{"formula": "CsNa3S4Ti", "sg": "P-43m, #215", "xc": "r2SCANh", "formation energy per atom [eV/atom]": -1.5}
{"formula": "thorium germanate (ThGeO4)", "sg": "I41/a, #88", "xc": "r²SCAN", "D_calc [g/cm3]": 7.97, "ΔE vs. competing phases [meV atom⁻¹]": -4, "cohesion energy [eV/atom]": 6.51, "experiment": "density 8.05 g/cm³ (scheelite (α), X-ray density)"}
{"formula": "Lu3Se5TeY", "sg": "Cm, #8", "xc": "optB86b-vdW", "calculated VBM–CBM gap [eV]": 0.9}
{"formula": "I5La3Te2", "sg": "P21/m, #11", "xc": "r2SCAN+D4", "D_calc [g/cm3]": 5.37, "ΔE vs. competing phases [meV atom⁻¹]": 33}
{"formula": "BMgNaO3", "sg": "C2/c, #15", "xc": "r²SCAN", "D_calc [g/cm3]": 2.97, "ΔE vs. competing phases [meV atom⁻¹]": -5, "cohesion energy [eV/atom]": 5.54}
{"formula": "BO6PSi", "sg": "P212121, #19", "xc": "r²SCAN", "cell volume per atom [Å³/atom]": 12}
{"formula": "CCl6NSb", "sg": "I4, #79", "xc": "HSE", "calculated VBM–CBM gap [eV]": 3.1}
{"formula": "Cr2Na2O6Ti", "sg": "Cm, #8", "xc": "r2SCAN+U", "largest atomic magnetic moment [μ_B]": 2.38, "net magnetization [T]": 0.00, "E(lowest non-FM order) − E(FM) [meV per magnetic atom]": -19}
{"formula": "InSe3Th", "sg": "P-3m1, #164", "xc": "r2SCAN+rVV10", "D_calc [g/cm3]": 6.07, "ΔE vs. competing phases [meV atom⁻¹]": 108, "cohesion energy [eV/atom]": 4.80}
{"formula": "gallium antimonide (GaSb)", "xc": "r2SCAN+rVV10", "cell volume per atom [Å³/atom]": 28}
{"formula": "I4SiSr4", "sg": "C2/m, #12", "xc": "HSE", "calculated lowest direct bandgap [eV]": 0.81}
{"formula": "Cl2FOTc", "sg": "Immm, #71", "xc": "vdW-DF3-opt2", "remark": "the magnetic order is undecided", "largest atomic magnetic moment [μ_B]": 0.57, "net magnetization [T]": 0.16, "absolute value of the spin polarization at EF [%]": 61, "E(lowest non-FM order) − E(FM) [meV per magnetic atom]": -2}
{"formula": "Co2Cs3Fe3O10", "sg": "I-42d, #122", "xc": "r2SCAN+U", "cell volume per atom [Å³/atom]": 20}
{"formula": "BiVO4", "sg": "P2/c", "xc": "GGA-PBE", "net magnetic moment μ [μB per atom]": 0.0}
{"formula": "BaLi2Te2", "sg": "P-3m1, #164", "xc": "GGA-PBE", "D_calc [g/cm3]": 4.28, "cohesion energy [eV/atom]": 3.33}
{"formula": "SrB2O3F2", "sg": "P31m", "xc": "HSE", "calculated lowest direct bandgap [eV]": 9.00, "D_calc [g/cm3]": 4.05, "ΔE vs. competing phases [meV atom⁻¹]": 44}
{"formula": "Ga4SiAs2S", "sg": "I-42m", "xc": "HSE06+D3", "formation energy per atom [eV/atom]": -0.4}
{"formula": "Cr3CN", "sg": "Cmcm", "xc": "r²SCAN", "remark": "the magnetic order is undecided", "net magnetic moment μ [μB per atom]": 0.6}
{"formula": "Al2Be2C3Mg", "sg": "P-3m1, #164", "xc": "r²SCAN", "D_calc [g/cm3]": 2.81, "ΔE vs. competing phases [meV atom⁻¹]": 162, "cohesion energy [eV/atom]": 4.98, "density of states at the Fermi level [per eV per atom]": 0.08}
{"formula": "Br6LuNaRb2", "sg": "P21/c, #14", "xc": "r2SCAN+rVV10", "D_calc [g/cm3]": 4.43, "ΔE vs. competing phases [meV atom⁻¹]": -9, "cohesion energy [eV/atom]": 3.66}
{"formula": "GaNV2 MAX phase", "xc": "r²SCAN", "G-modulus [GPa]": 106, "Young modulus [GPa]": 265}
{"formula": "NiUO4", "sg": "Imma", "xc": "r2SCAN+U", "largest atomic magnetic moment [μ_B]": 1.69, "net magnetization [T]": 0.00, "E(lowest non-FM order) − E(FM) [meV per magnetic atom]": -3}
{"formula": "Be8K5O12Rb3", "sg": "R3, #146", "xc": "r2SCAN+rVV10", "net magnetic moment μ [μB per atom]": 0.0}
{"formula": "Co2O2(SO4)·3H2O", "sg": "C2/c, #15", "xc": "r2SCAN+rVV10", "cell volume per atom [Å³/atom]": 8}
{"formula": "Ba2BiNbO6", "sg": "R-3, #148", "xc": "DD-r2SCANH with spin-orbit coupling", "calculated VBM–CBM gap [eV]": 3.2, "experiment": "Ba2BiNbO6 (double perovskite, R-3): band gap 2.8 eV (film, 300 K, UV-vis-NIR absorption)"}
{"formula": "CoCrO7V", "sg": "P1, #1", "xc": "r2SCAN+U", "largest atomic magnetic moment [μ_B]": 2.94, "net magnetization [T]": 0.00, "E(lowest non-FM order) − E(FM) [meV per magnetic atom]": -9}
{"formula": "HoScO2Br2", "sg": "Amm2", "xc": "r2SCAN+rVV10", "cell volume per atom [Å³/atom]": 20}
{"formula": "F6LiMn2", "sg": "C2/c, #15", "xc": "r²SCAN", "largest atomic magnetic moment [μ_B]": 4.09, "net magnetization [T]": 0.00, "E(lowest non-FM order) − E(FM) [meV per magnetic atom]": -4}
{"formula": "Cl6MnTi2", "sg": "P-31m, #162", "xc": "r2SCAN+U", "largest atomic magnetic moment [μ_B]": 4.50, "net magnetization [T]": 0.00}
{"formula": "Co4GaMn2P", "sg": "I41/amd, #141", "xc": "r²SCAN", "calculated VBM–CBM gap [eV]": 0.0}
{"formula": "Fe3GeH", "sg": "Pm-3m, #221", "xc": "GGA-PBE", "calculated VBM–CBM gap [eV]": 0.0}
{"formula": "Ti2Fe3Si", "sg": "P63/mmc", "xc": "r²SCAN", "formation energy per atom [eV/atom]": -0.5, "experiment": "Ti2Fe3Si (alloy, P63/mmc): formation enthalpy -335.4 kJ/mol (isoperibolic calorimetry)"}